formula  symmetry  system  functional  remark  result  measured
CsKMgCdSb2  Pmm2  -  DFT-PBEsol  -  volume 33 Å³/atom  -
cubic BaF2  Fm-3m  -  DFT-HSE06  -  calculated band gap 8.7 eV  band gap = 10.6 eV
Ru₂Si  C2/m, no. 12  point defect V_Ru⁰ (12-fold site), periodic cell with 36 atoms  rMS-RPBEl  -  density of states within about 0.4 eV of the Fermi level 0.629 states/eV per atom  -
Tl₂Cr₂PbO₈  R3̄m, no. 166  point defect V_O⁰ (site 1 of 2), 26-atom host supercell, chemical potentials taken from the elemental phases  DFT-PBEsol  -  defect formation energy 4.0 eV  -
Ba₂HgSb₂  Cmc2₁, no. 36  -  PET-OMat-S (machine-learned potential)  -  volume 39 Å³/atom  -
Ni₂AuGa  P4/mmm, no. 123  point defect Pb_Ga, 1 in every 8 substituted  BEEF-vdW  doubtful: the average over energy may be far from the value at the Fermi level itself, and can even change the other way  density of states within about 0.4 eV of the Fermi level 0.454 states/eV per atom  -
Ba2Sr3CaO6  C2  -  DFT-PBEsol  -  energy of formation -2.8 eV/atom  -
TaSiTe  P4/nmm  -  rVV10  -  elastic constant C33 60.94 GPa; elastic constant C44 8.90 GPa; Poisson's ratio (Hill average) 0.277  -
GeSi₁₁  C222, no. 21  point defect Liᵢ⁰, 24-site supercell, μ_Ge at the Ge-rich limit  vdW-DF-cx  doubtful: it includes the strain energy of another functional's geometry  defect formation energy 0.2 eV  -
(010) Ga₃AlBAs₅ surface  Cm, no. 8  film thickness 3.9 Å  DFT-PBEsol  -  ionization energy 5.3 eV  -
(010) IrSb₂ surface  P2₁/c, no. 14  film thickness 9.8 Å  HSE12  -  work function 4.8 eV  -
Y₄InSnC₂  P6̄m2, no. 187  point defect Ge_In, 1 in every 4 substituted  DFT-HSE06  -  density of states within about 0.4 eV of the Fermi level 0.227 states/eV per atom  -
Sc₅Hf₃N₈  R3̄m, no. 166  point defect As_N (next to 3 Hf and 3 Sc), 1 in every 16 substituted  DFT-r2SCAN  -  substitution energy 5.2 eV  -
TiNb12Al3  Pmmm  neutral Al-on-Nb antisite (site 4 of 5), 32-atom cell, from the pure elements  optB88-vdW  doubtful: it includes the strain energy of another functional's geometry  defect formation energy -0.2 eV  -
oxide argyrodite Li₆PO₅Br  -  point defect V_P⁰, periodic cell with 52 atoms  AM05  -  calculated widest gap near the Fermi level 4.092 eV; calculated gap between filled and empty levels 0.000 eV  -
Mg2CoWO6  R3  neutral Li interstitial, 40-atom cell  DFT-r2SCAN  doubtful  calculated widest gap near the Fermi level 0.954 eV  -
Zr₅Sb₃P  P6₃/mcm, no. 193  point defect V_P⁰, periodic cell with 36 atoms  mBEEF  -  density of states within about 0.4 eV of the Fermi level 0.539 states/eV per atom  -
(112̄0) CdSnS₂ surface  P6₃mc, no. 186  film thickness 9.9 Å  DFT-r2SCAN  -  electron affinity 3.7 eV  -
GeSiC₃  Cm, no. 8  point defect B_C (site 6 of 6), 1 in every 18 substituted  DFT-r2SCAN  -  lattice constant a 10.34 Å; lattice constant b 2.893 Å; lattice constant c 7.648 Å; mean distance from the doped site to its 3 nearest neighbours 1.742 Å; change in volume per atom 1.188 %  -
MnAl2Ge  Cmcm  (001) surface, 15.7 Å film  DFT-PBEsol  -  surface energy 1.7 J/m2  -
α-silver aluminium oxide  -  point defect Ga_Al, 1 in every 7 substituted  ωB97X  -  calculated widest gap near the Fermi level 7.812 eV; calculated gap between filled and empty levels 7.812 eV  undoped AgAlO2 (3-layer polytype, R-3m): band gap = 3.2 eV (powder, diffuse reflectance)
Mg₄Zn₂S₄TeSe  Cm, no. 8  -  PET-MAD-S 1.6+D3(BJ) (machine-learned potential)  -  shear modulus (Hill average) 21.25 GPa; Young's modulus (Hill average) 56.88 GPa; highest zone-centre vibration of the computed cell 361.2 cm⁻¹; energy of mixing from Mg2ZnS2Se and Mg2ZnS2Te in the Cmc21 structure 4.628 meV/atom; Poisson's ratio (Hill average) 0.338; longitudinal speed of sound in a polycrystal 5.101 km/s  -
MoIrSi  Pnma  neutral Si vacancy, 24-atom cell, from the pure elements  MACE-MPA-0 (machine-learned potential)  -  defect formation energy 2.9 eV  -
wadsleyite (dimagnesium silicate)  Imma, no. 74  -  rSCAN  doubtful: it includes the strain energy of another functional's geometry  energy of formation -3.1 eV/atom  formation enthalpy = -2142 kJ/mol (β, 298 K)
Hf6GaP2  P-62m  -  DFT-PBEsol  -  volume 18 Å³/atom  -
CaLa₂CoO₆  R3̄, no. 148  -  r2SCAN+rVV10  -  density of states within about 0.4 eV of the Fermi level 0.329 states/eV per atom; spin polarisation near the Fermi level -98.20 %; largest spin moment on one atom 0.794 μB  -
(110) TiIr₈ surface  I4/mmm, no. 139  film thickness 5.7 Å  DFT (LDA)  -  work function 5.0 eV  -
(112̄0) HgGaSbTe surface  R3m, no. 160  film thickness 6.6 Å  DFT-r2SCAN  -  mean distance to the nearest neighbour 2.659 Å; distance between the film's outermost nuclei 4.924 Å; shortest distance between two atoms 2.593 Å  -
chalcopyrite zinc germanium diarsenide  -  -  BEEF-vdW  -  calculated gap between filled and empty levels 0.196 eV  -
titanium triselenide  P2₁/m, no. 11  -  r2SCAN+D3(BJ)  -  mean distance from Se to its 4 nearest neighbours 2.662 Å  -
BeHg₃Zn₂Te₆  Cm, no. 8  point defect V_Zn⁰ (site 2 of 2), periodic cell with 36 atoms  r2SCAN-L  -  calculated widest gap near the Fermi level 0.675 eV; calculated gap between filled and empty levels 0.000 eV  -
Be₄SiC₃N₈  C2, no. 5  -  DFT-PBEsol  -  volume 7 Å³/atom  -